Simulation summary

## GaZn₁₄Ag (Amm2)
r²SCAN results
electron occupation of the 4p subshell per gallium atom: 3.3
Ga 4p-band center vs. E_F (occupied states): -3.98 eV

## Cs2TeOF4 (Cmcm)
r²SCAN results
effective mass of holes in the a direction: 7.3 m_e
c-axis hole effective mass: 23 m_e

## Bi₅Pd₃Ca₂ (Cmc2₁)
r2SCAN+rVV10 results
atomic volume: 24.8 Å³ per atom

## Cr₂ErSmO₈ (F222)
r2SCAN+U results
remark: 4f levels left out
ΔE_hull: 7 meV per atom
density: 5.70 g/cm^3
total moment (4f moments not included): 2 μB per formula unit

## ThSb (Pm-3m)
r2SCAN+rVV10 results
atomic volume: 28.7 Å³ per atom
measured: ThSb (Fm-3m): volume = 31.52 Å³/atom (diffraction)

## CrCa₂N₃ (P1̄)
r²SCAN results
average partial charge on calcium by Bader partitioning: 1.50 e
average partial charge on chromium by Bader partitioning: 1.58 e
average partial charge on nitrogen by Bader partitioning: -1.53 e

## C₂₀H₁₀F₂N₂O₂ (P1̄)
r2SCAN+rVV10 results
Pugh's ductility index (B/G): 2.91
longitudinal sound velocity: 3.62 km s⁻¹
S-wave velocity V_S: 1.76 km s⁻¹
Debye sound velocity v_D: 1.97 km s⁻¹
Debye temperature: 271 K
minimum lattice thermal conductivity κ_min: 0.84 W/mK

## Fr2MoF5 (P4/mmm)
r2SCAN+U results
atomic volume: 24.4 Å³ per atom

## Bi3MnS6 (P21/m)
r²SCAN results
separation of the two highest valence bands in the VBM spin channel: 0.15 eV

## Bi₂SrO₄ (R3̄m)
r2SCAN+rVV10 results
formation energy per atom: -1.83 eV per atom

## VCr₂O₆ (Pbcn)
r2SCAN+U results
average Bader volume of Cr: 7.2 Å^3
average Bader volume of V: 6.2 Å^3
average Bader volume of O: 10.9 Å^3

## C₁₁H₁₁NO₃ (P1̄)
r2SCAN+rVV10 results
shear modulus: 6.2 GPa
modulus of elasticity: 16.2 GPa
Poisson ratio: 0.30
density: 1.45 g/cm^3
K: 12.5 GPa
A_U: 3.2